Calculated properties

CuGaW2O8 [P2]; r2SCAN; shortest distance from Cu to its first shell of neighbours: 2.053 Å; longest distance from Cu to its first shell of neighbours: 2.219 Å
GaInPSb [Pmm2, orthorhombic]; WC; volume: 27 Å³/atom
SnGeSi4N8 [Pm, monoclinic], biaxially strained by -1% in the (001) plane; PET-OMat-S (machine-learned potential); energy relative to the unstrained cell: 2.351 meV/atom; mean in-plane stress, positive in tension: -3.211 GPa
Ta2V2CN3 [P3m1, trigonal], same cell size and shape as Ta2Nb2CN3; PBE; density of states within about 0.2 eV of the Fermi level: 0.458 states/eV per atom
La2ScFeO6 [P4/mmm, tetragonal]; SCAN (remark: doubtful); net moment: 0.5 μB/atom
K2CuLaCl6 [Fm-3m], at 4 GPa; PET-OMAD-S (machine-learned potential); volume: 25 Å³/atom
LiZn2O3 [C2/c]; PBEsol (remark: doubtful); density of states within about 0.4 eV of the Fermi level: 0.581 states/eV per atom
B3As2Sb [P3m1, trigonal], uniaxially strained by -2.4% along [0001]; MACE-MPA-0 (machine-learned potential); volume: 15 Å³/atom
InAlO3 [P63/mmc, hexagonal]; SevenNet-0 (machine-learned potential); energy of formation: -2.3 eV/atom
antifluorite potassium chlorostannate, uniaxially strained by +2% along [111]; r2SCAN; volume: 28 Å³/atom; vs measured: unstrained K2SnCl6 (Fm-3m): volume 27.64 Å³/atom (diffraction)
In5AlP6 [Pm, monoclinic], biaxially strained by +2% in the (001) plane; mBJ; mean electron mass: 0.12 m_e
smithsonite (zinc(II) carbonate); HSE06@PBE; calculated band gap: 5.8 eV
In3ScO6 [R-3], R-3 order with 12% unlike pairs; LDA (remark: doubtful: it includes the strain energy of another functional's geometry); energy relative to the R3 order: -7.706 meV/atom
Ga3O4 [Fd-3m], +0.8% uniaxial strain along [001]; PBE; density: 5.669 g/cm³; mean distance to the nearest neighbour: 2.049 Å; shortest distance from Ga to its first shell of neighbours: 2.048 Å; longest distance from Ga to its first shell of neighbours: 2.062 Å; mean transverse strain: -0.291 %
SrSc2TiO6 [Pmc21, orthorhombic]; MACE-MPA-0 (machine-learned potential); energy of formation: -3.3 eV/atom
Rb2Ti3CrO9 [C2/m]; PBE+U; net moment: 0.0 μB/atom
ilmenite-type MnSnO3 [R-3], +1.5% uniaxial strain along [1-100], other dimensions held; PET-OMat-S (machine-learned potential); energy relative to the unstrained cell: 2.159 meV/atom; uniaxial stress, positive in tension: 3.648 GPa
rutile-type tellurium(IV) oxide; PBE; volume: 15 Å³/atom; vs measured: volume 14.50 Å³/atom (diffraction)
Tb3FeB7 [Cmcm, orthorhombic]; PBE; energy of formation: -0.6 eV/atom
ZrSi2O6 [C222, orthorhombic], same cell size and shape as GeSi2O6; PBE0@PBE; calculated smallest direct gap: 7.264 eV
Cd8SSe4Te3 [P3m1, trigonal], biaxially strained by -0.5% in the (0001) plane; PBE (remark: doubtful: the gap is so narrow that the bands may be crossed or inverted); calculated band gap: 0.0 eV
B2NAs [P-6m2]; rev-vdW-DF2; density: 3.433 g/cm³; mean distance to the nearest neighbour: 1.765 Å; lattice constant a: 3.057 Å; lattice constant c: 6.606 Å; mean distance from the As site to its 3 nearest neighbours: 1.765 Å
Cu2MgSiO4 [P-3m1], at 6 GPa; SevenNet-0 (machine-learned potential); volume: 10 Å³/atom
CdZnSe2 [P-4m2]; AM05; calculated smallest direct gap: 0.918 eV; vs measured: CdZnSe2 (alloy, F-43m): band gap 2.1 eV (experimental value quoted from Adachi's 2009 compilation)